Simulation summary

Calculations on matlockite-type SrIF with r²SCAN yield a volume of 27.8 Å³ per atom.
With DD-r²SCANH with spin-orbit coupling, we obtain for monoclinic LiCaAuC₄ (C2) an excess of the least direct gap over the band gap by DD-r2SCANH of 0.36 eV.
With HSE, we obtain for Li4Cr3MoO8 (R-3m) a net moment of 0.00 μB per atom.
Calculations on Ti3CN (C2/m) with r²SCAN yield an energy of formation of -1.32 eV per atom.
With r²SCAN, we obtain for RuBe2 (P63/mmc) a net moment of 0.11 μB per atom.
With GGA-PBE, we obtain for orthorhombic GdAlO₃ a shear modulus of 108 GPa and a Young's modulus of 270 GPa. When it is measured, the shear modulus is 120 GPa (perovskite, isotropic aggregate value).
Calculations on tetragonal Mn₂TlAsTe (P4/mmm) with r²SCAN+rVV10 yield a density of 6.77 g/cm³ and a cohesive energy of 3.37 eV/atom.
With r²SCAN, we obtain for orthorhombic AuUTe (Pnma) an energy of formation of -0.78 eV per atom.
With GGA-PBE, we obtain for Mn₂GaC MAX phase an energy of formation of -0.13 eV per atom.
Calculations on hexagonal NiPdP (P6̄2m) with r²SCAN yield an energy of formation of -0.47 eV per atom.
With r²SCAN+D4, we obtain for orthorhombic SbF₃ (Ama2) an energy of formation of -2.50 eV per atom. Experimentally, it has a formation enthalpy of -217.2 kcal/mol, or -2.355 eV/atom (298 K).
Calculations on HoNiBC (P4/nmm) with GGA-PBE yield a volume of 12.0 Å³ per atom.
With r²SCAN+rVV10, we obtain for VMnNi2Sb2 (P21/m) (remark: the magnetic order is undecided) a largest atomic moment of 3.93 μB, a magnetisation of 0.00 T, a size of the spin polarisation at Fermi level of 0.0 % and a lead of parallel spins over the best other order of -1 meV per magnetic atom.
With r²SCAN, we obtain for CuMnO3 (Im-3) a largest atomic moment of 4.53 μB, a magnetisation of 0.00 T, a size of the spin polarisation at Fermi level of 0.0 % and a lead of parallel spins over the best other order of -59 meV per magnetic atom.
With GGA-PBE, we obtain for monoclinic NaB₂F₇ (C2) a density of 1.67 g/cm³, an energy above competing phases of 5 meV/atom and a cohesive energy of 5.06 eV/atom.
Calculations on tetragonal Ca₃CdCr₈O₁₆ (P4̄m2) with r²SCAN+U yield a largest atomic moment of 2.50 μB, a magnetisation of 0.86 T and a lead of parallel spins over the best other order of 2 meV per magnetic atom.
With r²SCAN+rVV10, we obtain for cubic Cd₃P₂ (Pn3̄m) a density of 5.65 g/cm³, an energy above competing phases of 198 meV/atom, a cohesive energy of 2.14 eV/atom and a states at Fermi level of 0.03 per eV per atom. Measurements on Cd3P2 (P42/nmc) find a density of 5.6 g/cm³ (300 K, X-ray).
Calculations on orthorhombic TlSrI₃ (Cmcm) with HSEsol yield a computed least direct gap of 4.20 eV, a density of 5.37 g/cm³ and an energy above competing phases of 6 meV/atom.
With r²SCAN, we obtain for orthorhombic KBeH₃ (Immm) an energy of formation of -0.26 eV per atom.
Calculations on CsLa2CuS4 (C2/m) with r²SCAN+rVV10 yield a volume of 28.4 Å³ per atom.
With GGA-PBEsol, we obtain for ThPt5Sn (R-3) a density of 17.26 g/cm³ and a states at Fermi level of 0.44 per eV per atom.
Calculations on monoclinic LaMgBeH₇ (Cm) with r²SCANh yield a computed band gap of 4.16 eV.
With r²SCANh, we obtain for NaSr3TaO6 (R-3c) a computed least direct gap of 5.26 eV, a computed band gap with spin-orbit coupling of 5.25 eV, a density of 5.86 g/cm³ and an energy above competing phases of -43 meV/atom.
With PBE+U, we obtain for monoclinic CaCoSi₂O₆ (C2/c) a volume of 11.6 Å³ per atom. In the lab, CaCoSi2O6 (C2/c) shows a volume of 11.09 Å³/atom (diffraction).